First-principles data

ZrCl₃ (P6₃/mcm) by r²SCAN-L → volume 27.6 A^3/atom [lab value: ZrCl3 (C2/m): volume = 40.84 Å³/atom (diffraction)]
Au₂HfAl (Fm3̄m) by HSEsol → volume 17.4 A^3/atom
B1 CeS by r²SCAN0 → volume 24.4 A^3/atom [lab value: volume = 24.11 Å³/atom (diffraction)]
LaIr3 (R-3m) by PET-OMATPES (a learned potential that was trained on r²SCAN), at its own relaxed structure and not DFT's → volume 18.6 A^3/atom
HfB₂O₅ (P2₁/c) by PBEsol, at 300 K with vibrations, on the crystal relaxed again in that → volume 8.6 A^3/atom
cubic PrH₂ by LAK → volume 14.8 A^3/atom [lab value: volume = 13.99 Å³/atom (diffraction)]
Bi₃(TeO₆)(BO₃) (P6₃) by B3LYP → volume 14.8 A^3/atom [lab value: volume = 13.97 Å³/atom (293 K, diffraction)]
Ruddlesden–Popper Sr3Ti2O7 (I4/mmm) by PBE0 → volume 12.8 A^3/atom [lab value: volume = 12.92 Å³/atom (diffraction)]